Simulation summary

With SevenNet-l3i5 (machine-learned potential), we obtain for In2ZnTi (space group P4/mmm, #123) a lowest q = 0 optical phonon frequency ν_opt (minus sign if imaginary) of 81.56 cm⁻¹.
With MACE-MPA-0 (machine-learned potential), we obtain for AlB2-type HfB2 (space group P6/mmm) (+1% uniaxial strain along [1-100]) an energy difference ΔE with respect to the unstrained lattice of 1.550 meV/atom and a σ_uniaxial (tensile > 0) of 4.959 GPa.
Measurements on MnGeO3 (R-3) find an ordered moment of 4.6 μB (for Mn, at 4.2 K, by neutron diffraction, on a powder). With r2SCAN+rVV10, we obtain for ilmenite-type MnGeO3 (space group R-3, #148) (-1.5% biaxial strain in the (0001) plane, other dimensions held) a largest local magnetic moment (spin contribution) of 4.490 μ_B.
Calculations on W2SeTe3 (space group Pm) (+2.25% biaxial strain in the (001) plane) with r2SCAN+D3(BJ) yield an average volume per atom of 25.7 Å³/atom.
With LAK, we obtain for PbV3C (space group Cmcm, #63) a DOS within ~0.2 eV of EF of 0.576 states/eV per atom.
Calculations on VKS2 (space group R3m, #160) with PET-OMat-S (machine-learned potential) yield a C44 of 28.78 GPa and a Poisson's ratio (Hill) of 0.385.
Calculations on Ga2In5N7 (space group R3m, #160) with DFT (PBEsol) (remark: without LO-TO splitting) yield a highest Γ-point phonon frequency of 659 cm⁻¹.
Calculations on AlCo3W2 (space group P4/mmm, #123) with DFT (PBEsol) yield a lowest q = 0 optical phonon frequency ν_opt (minus sign if imaginary) of 95.39 cm⁻¹.
Calculations on Mn3Hg3Se2Te4 (space group P3m1, #156) with SevenNet-0 (machine-learned potential) yield a bulk modulus B0 of 38 GPa.
Calculations on NiLuLiSi (space group F-43m, #216) with EV93 yield a computed band-gap energy of 0.60 eV.
With HSE06 hybrid DFT, we obtain for BaAl2O4 (space group P6322) (+2.4% uniaxial strain along [0001]) a conduction-band effective mass of 0.44 m₀.
With LAK, we obtain for Pt4Te (space group P-42_1c, #114) (on the lattice of Pt4Se) (remark: doubtful: the average over energy may be far from the value at the Fermi level itself, and can even change the other way) a DOS within ~0.2 eV of EF of 0.367 states/eV per atom.
With HSE06+BSE, we obtain for C10H16O5 (space group P1, #1) (at 2 GPa) a binding energy Eb of the lowest-energy direct exciton of 1.516 eV, an EX (lowest bright state) of 6.061 eV and a refractive index n at 589 nm with electron-hole interaction of 1.680.
With SCAN, we obtain for ordered Zr0.5Ti0.5Si (space group Pmm2, #25) (at 6 GPa) a DOS within ~0.4 eV of EF of 0.493 states/eV per atom.
Calculations on InZn2Gd2 (space group P4/mbm, #127) with DFT (PBEsol) yield a DOS within ~0.2 eV of EF of 0.796 states/eV per atom, a spin polarization near the Fermi level of -46.19 %, an isotropic shear modulus μ (Hill approximation) of 35.43 GPa, an E_VRH of 90.19 GPa, a C11 of 114.1 GPa and a C12 of 24.46 GPa.
Calculations on In2NiYb (space group Cmcm, #63) with r2SCAN meta-GGA yield a maximum first-shell In–neighbour separation r_max of 3.392 angstrom.